Fe10O11 in P-1
functional: r²SCAN+U
formation energy per atom: -1.47 eV/atom

tetragonal TmAgW2O8 in #82
functional: r²SCAN
formation energy per atom: -2.46 eV/atom

α-MoB
functional: GGA-PBEsol
formation energy per atom: -0.57 eV/atom
observed: formation enthalpy -0.538 eV per atom (at 298 K)

Cd2Si2AsP3 in C2
functional: r²SCAN
formation energy per atom: -0.27 eV/atom